Computed values

Crystal & Space group & System & experiment & Method & Remark & Result \\
\hline
platinum vanadium sulfide (PtV$_{2}$S$_{6}$) & C2/m, no. 12 & - & - & r2SCAN+D3(BJ) & - & unit-cell parameter a 11.69 Å; b 3.068 Å; unit-cell edge length c 9.620 Å; crystal density 5.200 g/cc; average nearest-neighbor distance 2.342 Å; interaxial angle β in the conventional cell 115.1 ° \\
NiMnSb$_{2}$O$_{8}$ & Cmmm, no. 65 & - & - & r²SCAN & - & unit-cell parameter a 6.367 Å; b 6.524 Å; unit-cell edge length c 6.154 Å; crystal density 6.302 g/cc; average nearest-neighbor distance 1.939 Å \\
Mg3La3Pt2Pd & P-62m & +0.5% biaxial strain in the (0001) plane & - & r²SCAN & - & unit-cell parameter a 7.742 Å; unit-cell edge length c 4.116 Å; crystal density 7.665 g/cc; average nearest-neighbor distance 2.928 Å; minimum distance from Mg to its nearest neighbors 2.745 Å; largest Mg–ligand distance in the first coordination shell 3.493 Å \\
intermetallic SrCaMgAl$_{7}$ & P$\bar{4}$m2, no. 115 & at 4 GPa & - & r²SCAN & - & unit-cell parameter a 4.295 Å; unit-cell edge length c 22.57 Å; crystal density 2.719 g/cc; average nearest-neighbor distance 2.727 Å; minimum distance from Ca to its nearest neighbors 3.270 Å; largest Ca–ligand distance in the first coordination shell 3.586 Å \\
IF5 & Cmc21 & +3% biaxial strain in the (001) plane & unstrained IF5 (C2/c): density 3.678 g/cm³ (273.15 K) & HSE06+D3 & - & unit-cell parameter a 6.854 Å; b 7.385 Å; unit-cell edge length c 8.397 Å; crystal density 3.468 g/cc; average nearest-neighbor distance 1.863 Å; minimum distance from F to its nearest neighbors 1.816 Å \\
calcium silver gold arsenide (Ca$_{2}$AgAuAs$_{2}$) & P$\bar{6}$m2, no. 187 & - & - & r²SCAN & - & unit-cell parameter a 4.432 Å; unit-cell edge length c 7.906 Å; crystal density 6.603 g/cc; average nearest-neighbor distance 2.783 Å \\
pyrophyllite dehydroxylate (Al$_{2}$Si$_{4}$O$_{11}$) & - & - & a = 5.191 Å (powder X-ray diffraction, on the paper's own axes) & HSE06+D3 & - & unit-cell parameter a 5.187 Å; b 5.188 Å; unit-cell edge length c 9.562 Å; crystal density 2.561 g/cc; average nearest-neighbor distance 1.626 Å \\
C$_{7}$H$_{10}$O$_{5}$ & P1, no. 1 & - & - & r2SCAN+D3(BJ) & doubtful & unit-cell parameter a 5.047 Å; unit-cell edge length c 7.345 Å \\
ordered Sn$_{0.5625}$Si$_{0.4375}$ & P3m1, no. 156 & at 4 GPa & - & r²SCAN & - & unit-cell parameter a 4.181 Å; unit-cell edge length c 27.90 Å; crystal density 4.974 g/cc; average nearest-neighbor distance 2.532 Å; minimum distance from Sn to its nearest neighbors 2.529 Å; largest Sn–ligand distance in the first coordination shell 2.765 Å \\
C$_{20}$H$_{14}$F$_{4}$O$_{4}$ & P$\bar{1}$, no. 2 & - & - & r2SCAN+D3(BJ) & doubtful: two programs disagree under rVV10 & unit-cell parameter a 3.989 Å; b 10.15 Å \\
intermetallic Nb$_{3}$Al$_{2}$ & P4/mbm, no. 127 & at 10 GPa & - & r²SCAN & - & unit-cell parameter a 6.875 Å; unit-cell edge length c 3.421 Å; crystal density 6.834 g/cc; average nearest-neighbor distance 2.554 Å; minimum distance from Al to its nearest neighbors 2.440 Å; largest Al–ligand distance in the first coordination shell 2.715 Å \\
Nb$_{4}$SiC$_{2}$P & P$\bar{6}$m2, no. 187 & - & - & r²SCAN & - & unit-cell parameter a 3.282 Å; unit-cell edge length c 11.83 Å; crystal density 6.845 g/cc; average nearest-neighbor distance 2.319 Å \\
intermetallic Sc$_{2}$FeIn & P4/mmm, no. 123 & - & - & GGA-PBEsol & - & unit-cell parameter a 3.155 Å; crystal density 5.980 g/cc; average nearest-neighbor distance 2.780 Å \\
lithium barium bismuth oxide (LiBa$_{4}$Bi$_{3}$O$_{12}$) & Im$\bar{3}$m, no. 229 & +1% uniaxial strain along [111] & - & HSE & - & unit-cell parameter a 8.496 Å; crystal density 7.448 g/cc; average nearest-neighbor distance 2.248 Å; minimum distance from Ba to its nearest neighbors 2.985 Å; largest Ba–ligand distance in the first coordination shell 3.036 Å; mean ε$_{trans}$ -0.253 % \\
YSc3In2N6 & Amm2 & -1.2% biaxial strain in the (001) plane & - & r²SCAN & - & unit-cell parameter a 4.589 Å; b 4.589 Å; unit-cell edge length c 14.00 Å; crystal density 6.052 g/cc; average nearest-neighbor distance 2.258 Å; minimum distance from In to its nearest neighbors 2.295 Å \\
intermetallic Mn$_{3}$Co$_{4}$Ga & P4/mmm, no. 123 & - & - & r²SCAN & - & unit-cell parameter a 4.004 Å; unit-cell edge length c 5.711 Å; crystal density 8.528 g/cc; average nearest-neighbor distance 2.448 Å \\
intermetallic FePtCuNi$_{2}$ & Pm, no. 6 & Pm order with 47% unlike pairs & - & GGA-PBEsol & - & unit-cell parameter a 4.499 Å; b 2.595 Å; unit-cell edge length c 10.37 Å; crystal density 11.97 g/cc; average nearest-neighbor distance 2.481 Å; interaxial angle β in the conventional cell 98.39 ° \\
intermetallic Hf$_{2}$PdNi$_{3}$Al$_{2}$ & P3m1, no. 156 & -0.5% uniaxial strain along [11-20] & - & r²SCAN & - & unit-cell parameter a 4.098 Å; unit-cell edge length c 8.167 Å; crystal density 9.728 g/cc; average nearest-neighbor distance 2.499 Å; minimum distance from Al to its nearest neighbors 2.433 Å; largest Al–ligand distance in the first coordination shell 2.524 Å \\
strontium iron tantalum oxide (Sr$_{2}$FeTaO$_{6}$) & P4/mmm, no. 123 & +1% biaxial strain in the (001) plane & - & r²SCAN & - & unit-cell parameter a 4.001 Å; unit-cell edge length c 8.040 Å; crystal density 6.555 g/cc; average nearest-neighbor distance 2.117 Å; minimum distance from O to its nearest neighbors 1.949 Å; largest O–ligand distance in the first coordination shell 2.072 Å \\
CdZn4S2Se3 & R3m & - & - & HSE & - & unit-cell parameter a 4.013 Å; unit-cell edge length c 49.31 Å; crystal density 4.890 g/cc; average nearest-neighbor distance 2.415 Å; minimum distance from Zn to its nearest neighbors 2.340 Å; largest Zn–ligand distance in the first coordination shell 2.466 Å \\
AlB$_{4}$Sb$_{3}$As$_{2}$ & R3m, no. 160 & - & - & GGA-PBEsol & - & unit-cell parameter a 3.591 Å; unit-cell edge length c 47.60 Å; crystal density 5.486 g/cc; average nearest-neighbor distance 2.205 Å; minimum distance from As to its nearest neighbors 2.061 Å; largest As–ligand distance in the first coordination shell 2.171 Å \\
ordered Zn$_{2}$PBr$_{0.5}$Cl$_{0.5}$ & I$\bar{4}$, no. 82 & - & - & r²SCAN & - & unit-cell parameter a 5.623 Å; unit-cell edge length c 11.48 Å; crystal density 4.015 g/cc; average nearest-neighbor distance 2.369 Å \\
barium nickel fluoride (Ba$_{2}$NiF$_{6}$) & P$\bar{3}$m1, no. 164 & - & - & HSE & - & unit-cell parameter a 5.778 Å; unit-cell edge length c 4.520 Å; crystal density 5.684 g/cc; average nearest-neighbor distance 2.180 Å \\
intermetallic Y$_{2}$Pt$_{3}$PdAl$_{2}$ & P3m1, no. 156 & -1% uniaxial strain along [0001] & - & r²SCAN & - & unit-cell parameter a 4.329 Å; unit-cell edge length c 9.161 Å; crystal density 10.31 g/cc; average nearest-neighbor distance 2.684 Å; minimum distance from Pd to its nearest neighbors 2.630 Å; largest Pd–ligand distance in the first coordination shell 3.062 Å \\
SnGe$_{5}$Se$_{5}$Te & P2/m, no. 10 & at 3 GPa & - & r²SCAN & - & unit-cell parameter a 6.930 Å; b 4.006 Å; unit-cell edge length c 9.801 Å; crystal density 6.129 g/cc; average nearest-neighbor distance 2.786 Å; minimum distance from Te to its nearest neighbors 2.867 Å \\
Li$_{2}$AgAsSeS$_{3}$ & Cm, no. 8 & -2.4% biaxial strain in the (100) plane & - & HSE & - & unit-cell parameter a 8.165 Å; b 7.888 Å; unit-cell edge length c 6.477 Å; crystal density 3.662 g/cc; average nearest-neighbor distance 2.286 Å; minimum distance from Ag to its nearest neighbors 2.568 Å \\
ordered SnS$_{0.2}$Te$_{0.8}$ & R$\bar{3}$m, no. 166 & +1% biaxial strain in the (10-10) plane & - & r²SCAN & - & unit-cell parameter a 4.414 Å; unit-cell edge length c 54.53 Å; crystal density 6.094 g/cc; average nearest-neighbor distance 3.105 Å; minimum distance from S to its nearest neighbors 2.946 Å; largest S–ligand distance in the first coordination shell 2.991 Å \\
intermetallic LiSc$_{4}$Ir$_{2}$ & R$\bar{3}$m, no. 166 & - & - & GGA-PBEsol & - & unit-cell parameter a 4.538 Å; unit-cell edge length c 21.90 Å; crystal density 7.286 g/cc; average nearest-neighbor distance 2.729 Å \\
C$_{4}$H$_{3}$N$_{3}$ & Pc, no. 7 & +4.5% uniaxial strain along [001] & C4H3N3 (Pc): a = 5.723, b = 3.696, c = 10.244 Å (158 K, on the paper's own axes) & HSE06+D3 & - & unit-cell parameter a 5.572 Å; unit-cell edge length c 10.60 Å; crystal density 1.399 g/cc; average nearest-neighbor distance 1.136 Å; minimum distance from H to its nearest neighbors 1.022 Å; largest H–ligand distance in the first coordination shell 1.078 Å \\
tungsten molybdenum chromium nitride (W$_{2}$MoCrN$_{4}$) & P$\bar{6}$m2, no. 187 & - & - & r²SCAN & - & unit-cell parameter a 2.803 Å; unit-cell edge length c 11.24 Å; crystal density 12.41 g/cc; average nearest-neighbor distance 2.117 Å \\
Ge$_{3}$SeTe$_{2}$ & P$\bar{3}$m1, no. 164 & - & - & r²SCAN & - & unit-cell parameter a 4.144 Å; unit-cell edge length c 10.10 Å; crystal density 6.103 g/cc; average nearest-neighbor distance 2.906 Å \\
PdSnS4 & P2/m & - & - & rev-vdW-DF2 & - & unit-cell parameter a 5.309 Å; b 3.646 Å; unit-cell edge length c 6.254 Å; crystal density 4.848 g/cc; average nearest-neighbor distance 2.444 Å; interaxial angle β in the conventional cell 90.87 ° \\